First-principles data

formula & space group & functional & mean atomic volume [A^3/atom] & observed \\
\hline
hafnium dioxide (HfO2) & Pca2_1 & PBEsol & 11.0 & HfO2 (P21/c): volume 11.53 Å³/atom (diffraction) \\